Simulation summary

We ran DFT-PBEsol on GaIn2As3 in Cmcm, #63 (at p = 1 GPa) and found that its calculated VBM–CBM gap is 0.0 eV.
We ran MACE-MPA-0 (machine-learned potential) on Pb2YInSe5 in Cmc2_1, #36 and found that its G_Hill is 12.65 GPa, its Young's modulus (Voigt–Reuss–Hill average) is 30.36 GPa, its isotropic Poisson ratio (VRH) is 0.200, its v_L (polycrystal) is 2.318 km s⁻¹, its shear sound speed (polycrystalline) is 1.420 km s⁻¹ and its Debye temperature (elastic) is 150.6 K.
We ran DFT-PBE on CrZrHfN3 in I4mm, #107 (using the CrTiHfN3 cell parameters) and found that its total magnetic moment per atom is 0.3 μ_B/atom.
We ran r2SCAN+rVV10 on CdSn5S6 in Pm (+1.5% biaxial strain in the (010) plane, other dimensions held) and found that its average electron effective mass is 0.34 m_e.
When Sc5GaN6 in C2/m, #12 is calculated with PET-MAD-S 1.6 (machine-learned potential), the bulk modulus B is 205 GPa.
When rocksalt TmN is calculated with DFT-PBE, the D(E) averaged from about 0.2 eV below to about 0.2 eV above E_F is 3.504 states/eV per atom, the mean Fermi speed is 0.724 10⁵ m/s, the spin polarisation of the electronic states near the Fermi level is -92.96 % and the largest atomic spin magnetic moment is 1.715 μ_B.
We ran PW91 on CoCuPt in P6_3/mmc, #194 and found that its D(E) averaged from about 0.2 eV below to about 0.2 eV above E_F is 1.238 states/eV per atom, its spin polarisation of the electronic states near the Fermi level is -74.28 % and its largest atomic spin magnetic moment is 1.888 μ_B.
We ran DFT (LDA) on edgarbaileyite (Hg6Si2O7) ([100] axis strained by +1.6%, remaining dimensions unchanged) and found that its average electron effective mass is 1.99 m_e.
When GdRh3B in Pm-3m, #221 is calculated with DFT (LDA), the calculated VBM–CBM gap is 0.0 eV. Experimentally, it has a band gap of 0 eV (metallic, no gap).
We ran PET-OMAD-S (machine-learned potential) on GeSi2O6 in C222, #21 ([001] axis strained by -2.25%, remaining dimensions unchanged) and found that its strain energy per atom is 3.754 meV atom⁻¹ and its axial stress under uniaxial loading (tensile positive) is -3.647 GPa.
We ran DFT-PBEsol on ZnGeN2 in P3m1, #156 ((0001)-plane biaxial strain: +2.25%, cell clamped out of plane) (remark: doubtful) and found that its minimum first-shell coordination distance d_min of N is 1.794 Å.
When La11Ni4In9 in Cmmm, #65 is calculated with DFT-PBE, the largest atomic spin magnetic moment is 0.000 μ_B.